{"compound": "Mg4Pd5Zn", "space_group": "P4/mmm", "method": "r2SCAN meta-GGA", "spectral width of the hyperbolic regime [eV]": 0.00, "average imaginary part of the interband relative permittivity (800–2500 nm)": 23}
{"compound": "ilmenite-type NiMnO3", "space_group": "R-3", "measured": "NiMnO3 (rhombohedral, R-3): band gap 2.2 eV (nanostructure, UV-visible absorption)", "method": "GW (G0W0 from r²SCAN)", "calculated smallest direct band-gap energy Eg,dir [eV]": 2.48, "bandgap calculated with spin–orbit coupling (SOC) [eV]": 2.41, "energy separation between the spin-up and spin-down valence band maxima [eV]": 0.27, "abs(E_CBM↑ − E_CBM↓) [eV]": 0.11, "quasiparticle renormalization factor Z at the VBM": 0.64, "renormalisation factor Z at the conduction-band minimum": 0.67}
{"compound": "Rb5Ce2Br12", "space_group": "C2/m", "method": "r²SCAN+U", "electron occupation of the 4p subshell per rubidium atom": 6.0, "occupied Rb 4p band center relative to the Fermi level [eV]": -9.97, "electron occupation of the 5d subshell per cerium atom": 1.8, "electron occupation of the 4f subshell per cerium atom": 1.0, "occupied Ce 4f band center relative to the Fermi level [eV]": -0.64, "electron occupation of the 4p subshell per bromine atom": 5.5}
{"compound": "PbSn3Te4 (lead tin telluride)", "space_group": "Pm-3m, no. 221", "method": "HSE06 hybrid DFT", "calculated smallest direct band-gap energy Eg,dir [eV]": 0.21, "bandgap calculated with spin–orbit coupling (SOC) [eV]": 0.00}
{"compound": "Cs2KCo(CN)6", "space_group": "P2_1/c, no. 14", "method": "r2SCAN meta-GGA", "bulk elastic modulus [GPa]": 17}
{"compound": "Cs2MnF6 (cesium manganese fluoride)", "space_group": "Fm-3m, no. 225", "method": "r²SCAN+U", "magnetic moment at the Mn site [Bohr magnetons]": 2.50}
{"compound": "Mo2Ni", "space_group": "I4/mmm", "method": "r2SCAN meta-GGA", "free-carrier plasma frequency [eV]": 6.60, "rms Fermi velocity ⟨v_F²⟩^(1/2) [×10⁵ m/s]": 5.35, "product of resistivity and mean free path [×10⁻¹⁶ Ω m²]": 6.68, "min. plasma freq. [eV]": 4.72, "maximum plasma energy ħω_p [eV]": 7.37, "product of bulk resistivity and mean free path (ρ0λ) along the optimal axis [×10⁻¹⁶ Ω m²]": 5.53}
{"compound": "LiTlZrBr6", "space_group": "P-31c", "method": "HSE06 hybrid DFT", "calculated smallest direct band-gap energy Eg,dir [eV]": 3.16, "bandgap calculated with spin–orbit coupling (SOC) [eV]": 2.90, "calculated lowest direct bandgap including spin-orbit interaction [eV]": 3.08}
{"compound": "PbHg2UO6", "space_group": "R-3", "method": "r2SCAN meta-GGA", "electron effective mass m* [m₀]": 44.00}
{"compound": "YMgO", "space_group": "Cmce", "method": "r2SCAN meta-GGA", "bulk elastic modulus [GPa]": 58}
{"compound": "intermetallic La2Ni4CuSn3", "space_group": "P-4m2, no. 115", "method": "r2SCAN meta-GGA", "mean atoms-in-molecules (AIM) charge on La [e]": 1.54, "mean atoms-in-molecules (AIM) charge on Ni [e]": -0.55, "mean atoms-in-molecules (AIM) charge on Cu [e]": -0.23, "mean atoms-in-molecules (AIM) charge on Sn [e]": -0.22}
{"compound": "KHgPd2F8 (potassium mercury palladium fluoride)", "space_group": "P-1, no. 2", "method": "r2SCAN meta-GGA", "calculated Eg [eV]": 0.00}
{"compound": "intermetallic YMg2Pd", "space_group": "Cmcm, no. 63", "method": "r2SCAN meta-GGA", "elastic constant C44 [GPa]": 32.0, "elastic constant C55 [GPa]": 52.0, "elastic constant C66 [GPa]": 23.9}
{"compound": "Co4Ni4Ir", "space_group": "I4/mmm", "method": "r2SCAN meta-GGA", "real part of the relative permittivity at 633 nm": -13, "optical dielectric constant (imaginary part, 633 nm)": 24}
{"compound": "Cu6TiGeS8", "space_group": "F-43m, no. 216", "method": "r2SCAN meta-GGA", "unscreened Drude plasma energy [eV]": 1.56, "position of the lowest plasmon resonance [eV]": 1.09, "spectral width of the transmission window above the plasmon [eV]": 0.00, "solar absorptance at zero transmittance [%]": 68, "fraction of daylight transmitted by a 10-nm-thick film [%]": 53, "average imaginary part of the interband relative permittivity (800–2500 nm)": 6.2}
{"compound": "RhSnS3", "space_group": "P21/m", "method": "r²SCAN+rVV10", "reflectivity (450 nm) [%]": 39, "reflectivity (550 nm) [%]": 39, "reflectivity (633 nm) [%]": 44, "reflectivity (650 nm) [%]": 47}
{"compound": "ScPtSi (scandium platinum silicide)", "space_group": "Pnma, no. 62", "method": "r2SCAN meta-GGA", "zz component of the Sc electric-field-gradient tensor in its principal axis system [×10²¹ V/m²]": 0.17, "asymmetry parameter η of the Sc EFG tensor": 0.97, "Sc quadrupolar coupling constant CQ (absolute value) [MHz]": 0.917, "highest NQR transition frequency for Sc [MHz]": 0.177, "zz component of the Si electric-field-gradient tensor in its principal axis system [×10²¹ V/m²]": 2.59, "asymmetry parameter η of the Si EFG tensor": 0.24}
{"compound": "RbK2InCl4", "space_group": "P2/m", "method": "r²SCAN+rVV10", "electron density-of-states effective mass [m₀]": 0.74, "electron effective density of states (Nc) at 300 K [cm^-3]": 1.6e+19, "energy offset of the second conduction band from the first [eV]": 0.73, "hole effective mass mp* [m₀]": 6.5, "valence-band density-of-states effective mass [m₀]": 9.5, "NV (300 K) [cm^-3]": 7.4e+20}
{"compound": "intermetallic HfAu3", "space_group": "Pmmn, no. 59", "method": "r2SCAN meta-GGA", "reflectivity (450 nm) [%]": 46, "reflectivity (550 nm) [%]": 49, "reflectivity (633 nm) [%]": 54, "reflectivity (650 nm) [%]": 55}
{"compound": "intermetallic SrMg3Ag", "space_group": "P2_1/m, no. 11", "method": "r2SCAN meta-GGA", "electron occupation of the 4d subshell per silver atom": 9.9, "occupied Ag 4d band center relative to the Fermi level [eV]": -5.24}
{"compound": "NaNiIO6", "space_group": "P312, no. 149", "method": "r2SCAN meta-GGA", "rate of change of the band gap with pressure [meV/GPa]": 5.2, "calculated change in band gap per unit volumetric strain [eV]": -0.27, "calculated logarithmic volume derivative of the minimum direct bandgap [eV]": -0.72, "K [GPa]": 51.3}
{"compound": "MoNi2Si2 (molybdenum nickel silicide)", "space_group": "P4/mbm, no. 127", "method": "r2SCAN meta-GGA", "PDOS(EF) of molybdenum 4d orbitals per eV per atom of Mo": 0.29, "PDOS(EF) of nickel 3d orbitals per eV per atom of Ni": 0.092, "PDOS(EF) of silicon 3p orbitals per eV per atom of Si": 0.032}
{"compound": "Gd3NiPdAgIn3", "space_group": "P-6, no. 174", "method": "r2SCAN meta-GGA", "magnetic moment per atom [μ_B/atom]": 2.50}
{"compound": "WMoB2 (tungsten molybdenum boride)", "space_group": "Amm2, no. 38", "method": "r2SCAN meta-GGA", "unscreened Drude plasma energy [eV]": 7.06, "minimum principal-axis bare plasma energy ħω_p,min [eV]": 6.32, "position of the lowest plasmon resonance [eV]": 8.91, "Q_LSP (−ε′/ε″) at 633 nm": 0.50, "solar absorptance at zero transmittance [%]": 34, "fraction of daylight transmitted by a 10-nm-thick film [%]": 22}